Simulation summary

| formula | symmetry | case | functional | remark | result | observed |
|---|---|---|---|---|---|---|
| H₂InAsO₅ | P1̄, triclinic | point defect Cd_In, 1-in-4 replacement | DFT-LDA | doubtful: it includes the strain energy of another functional's geometry | substitution energy E_sub 3.38 eV | - |
| MgZr₁₂Al₃ | P4/mmm, tetragonal | point defect Sn_Al (site 1 of 2), 1-in-6 replacement | optB88-vdW | - | near-Fermi-level density of states (DOS, window half-width ≈ 0.4 eV) 0.964 states/eV per atom | - |
| Zn6S2Se3Te | P-4m2 | neutral S vacancy, 24-atom cell, from the pure elements | HSE | - | defect formation energy 3.60 eV | - |
| AuSn₂Sb (112̄0) surface | R3m, rhombohedral | 6.2 Å slab | r²SCAN | - | ⟨d_NN⟩ 2.762 angstrom; film thickness (nucleus to nucleus) 4.735 angstrom; closest atom–atom distance 2.676 angstrom | - |
| La₄Ni₃Sb₈ | P4̄m2, tetragonal | neutral point defect V_Ni (site 2 of 3), supercell of 30 atoms | r²SCAN | doubtful | near-Fermi-level density of states (DOS, window half-width ≈ 0.4 eV) 0.568 states/eV per atom | - |
| TiNiSb | F4̄3m, cubic | point defect Bi_Sb, 1-in-8 replacement | r2SCAN+SOC | - | near-Fermi-level density of states (DOS, window half-width ≈ 0.4 eV) 1.140 states/eV per atom | - |
| AlBiO4 | Cmmm | (100) surface, 6.5 Å film | HSE | - | computed direct gap E_g,dir 0.858 eV | - |
| RbBeF₃ | P2₁2₁2₁, orthorhombic | - | HSE | - | lattice parameter a 4.648 angstrom; cell length b 5.755 angstrom; c lattice constant 12.70 angstrom | a = 4.64 Å (diffraction, on the paper's own axes) |
| Ta₁₅W | Pm3̄m, cubic | point defect Nb_Ta (site 1 of 4), 1-in-30 replacement | HSEsol | - | near-Fermi-level density of states (DOS, window half-width ≈ 0.4 eV) 1.018 states/eV per atom | - |
| LaYCu₂ | Fm3̄m, cubic | point defect Ni_Cu, 1-in-16 replacement | r2SCAN+rVV10+SOC | - | near-Fermi-level density of states (DOS, window half-width ≈ 0.4 eV) 0.744 states/eV per atom | - |
| MnIr₇ | I4/mmm, tetragonal | - | GGA-PBEsol | - | near-Fermi-level density of states (DOS, window half-width ≈ 0.4 eV) 0.949 states/eV per atom; maximum local spin moment 2.754 μB | - |
| chalcopyrite copper gallium telluride | I4̄2d, tetragonal | point defect Mn_Ga, 1-in-10 replacement | HSE | doubtful | cell spin magnetic moment 4 μB | - |
| NaSnF2Br | P21/m | (010) surface, 8.1 Å film | HSE | - | computed E_g 4.26 eV | - |
| SnGe₂ (1 0 0) surface | C2/m, monoclinic | 9.0 Å film with H-terminated surfaces | r²SCAN | - | CBM depth below vacuum 4.05 eV | - |
| CaRh₂GaSi (1 0 0) surface | P4/nmm, tetragonal | 8.2 Å slab | HSE | doubtful: it includes the strain energy of another functional's geometry | surface energy σ 1.40 J m⁻² | - |
| Nb₂Co₂Cu | P4/mbm, tetragonal | - | DFT-LDA | - | near-Fermi-level density of states (DOS, window half-width ≈ 0.4 eV) 0.855 states/eV per atom | - |